DFT results

1. Mg3Te2Se [Cc], start: r²SCAN: GW (G0W0@r2SCAN) computed electronic band gap 4.0 eV
2. ordered Hf0.5Zr0.5W2(100) surface [#216]: r²SCAN surface energy 3.4 J/m2
3. 2H delafossite CuAlO2: r²SCAN average volume per atom 10 Å3/atom [measured: volume = 9.99 Å³/atom (diffraction)]
4. GaAl2P3 [#9]: HSE06 highest Γ-point phonon frequency without LO–TO splitting (HSE06) 448 cm-1, IR intensity of the strongest mode (HSE06) 731 km/mol per formula unit, HSE06 total integrated infrared absorption intensity per unit volume 22.14 km/mol per Å³, HSE06 IR intensity ratio I_max/ΣI 27 %, wavenumber of the most intense infrared band calculated with HSE06 442 cm-1
5. TiSnO4 [#65]: r²SCAN mass density 5.67 g/cc, E_compound − E_competing phases 25 meV per atom, atomisation energy per atom 5.76 eV atom⁻¹
6. TiMo5 [#12]: r2SCAN+D4, for the best-conducting or the mean polarisation (remark: above a zero of ε1 at 2.05 eV that is too damped to count) energy of the first plasmon for the polarisation of highest conductivity or averaged over polarisations 11.20 eV
7. Zr10Sn3Bi3 [#189]: r2SCAN+rVV10 magnetic moment per atom 0.0 μB/atom
8. Ho2MnOs3 [#166]: r2SCAN, for the best-conducting or the mean polarisation (remark: above a zero of ε1 at 0.72 eV that is too damped to count) energy of the first plasmon for the polarisation of highest conductivity or averaged over polarisations 16.00 eV
9. HgSiN2(110) surface [#33]: r²SCAN (remark: may be polar) surface energy 1.4 J/m2
10. Li3Zn2SbO6 [#12], temperature: 300: Boltzmann equation in PET-MAD, on a structure that the potential relaxed and DFT didn't mode-averaged relative phonon linewidth ⟨Γ/ω⟩ (MLFF + BTE, 300 K) 8.45 %
11. Re3Ni4(103) surface [#139], no spin: r²SCAN work function Φ 4.9 eV
12. Li4Co3Ti3Sb2O16 [Cm]: r2SCAN+rVV10, calibrated ¹²¹Sb Mössbauer isomer shift 7.12 mm/s
13. Ni2Co(PO4)2 [#4]: r2SCAN+U (remark: without LO-TO splitting) highest phonon wavenumber at q = 0 (without LO–TO splitting) 1136 cm-1
14. NiTeO3 [#62]: Boltzmann equation in r2SCAN+U mode-averaged phonon linewidth normalized by frequency at 300 K in r2SCAN with a Hubbard U correction 2.5 %
15. Sb8Se3 [#166]: r2SCAN+D4 (remark: only rough, in a semimetal) ratio of the second-largest to the largest principal plasma energy 1
16. SrMgCl4 [I41/a]: r²SCAN largest principal value of the r2SCAN BTE lattice thermal conductivity tensor at 300 K 1.25 W/mK